DFT results

Formula	Symmetry	System	measured	Method	Remark	Net magnetic moment [μB/atom]
KFe2As2	#139	-0.5% strain applied along the [100] axis	-	DFT-PBEsol	-	0.28
FeAg	P4/mmm	on the lattice of FePt	-	DFT-PBE	-	1.39
Li2Ni3F8	#166	-	-	rev-vdW-DF2	-	0.46
LaMnAg2	#123	-	-	DFT-r2SCAN	-	1.09
LiFeMn2O6	#146	-	-	DFT-r2SCAN	-	0.10
CoRu	#166	-	-	SCAN	not the ground state; doubtful	1.05
Sr2NiMoO6	Fm-3m	-	-	DFT (LDA)	-	0.20
Ru4Co	#166	ε_biax = +2.4% in the (0001) plane	-	DFT-PBEsol	-	0.32
Sr3Fe2O5	#71	ε_biax = -0.5% in the (001) plane	-	HSEsol	doubtful	0.80
CoPd	R-3m	-	CoPd (alloy, Fm-3m): saturation moment per atom 1.165 μB (magnetic induction)	DFT-PBEsol	-	1.09
Cr3SiO8	#47	under uniaxial strain of +2.4% in the [001] direction, other dimensions fixed	-	DFT-PBE	-	0.50
L10-ordered IrMn	-	ε_biax = -1.2% in the (110) plane	-	DFT-PBE	-	0.00
SbFeO3	R3m	+1.5% uniaxial strain along [0001]	-	r2SCAN+rVV10	-	0.00
C14 Laves phase TiFe2	P63/mmc	+3.6% uniaxial strain along [0001]	-	DFT-PBEsol	doubtful	0.92
Fe3PtNi8	#47	ε_biax = +3% in the (100) plane	-	DFT-PBEsol	-	1.17
LiFeO2	P63mc	-	-	DFT-PBE	not the ground state	1.17
NiZnSnO4	Imma	-	-	PBE+U	-	0.00
PdFe	#221	-	PdFe (alloy, Fm-3m): saturation moment per atom 1.685 μB (magnetic induction)	AM05	not the ground state	1.70
BiSbCr2O6	#146	-	-	DFT-PBE	-	0.60
TiCu	#194	-	-	DFT-PBEsol	-	0.35
elemental manganese (Mn)	#229	-	-	optB86b-vdW	not the ground state; doubtful	0.66
K3NiFeO4	#63	-	-	DFT-r2SCAN	-	0.00
Cu2CoPtAl4	#65	-	-	DFT (LDA)	-	0.03
La2FeAlO6	#148	ε_biax = -1.6% in the (0001) plane	-	DFT-PBE	-	0.50
cochromite (cobalt(II) chromite)	-	-	saturation moment per atom 0.01143 μB (normal cubic spinel, single crystal, magnetometry)	DFT-PBEsol	-	1.28
SrCaCo2O4	#139	ε_biax = +0.75% in the (110) plane	-	DFT-PBE	-	0.52
RuNi2Cu	#160	-	-	WC	-	0.16
NiCo5Pd2	#156	ε_biax = -3% in the (0001) plane	-	DFT (LDA)	-	1.09
Mn5FeSn2	#38	-	-	rev-vdW-DF2	-	1.28
NaCdNi2F7	#74	-	-	PBE+U	-	0.00
Cu6FeGeS8	#216	at 10 gigapascals	-	DFT (LDA)	-	0.04
VNbSe4	#65	-	-	DFT-PBE	-	0.11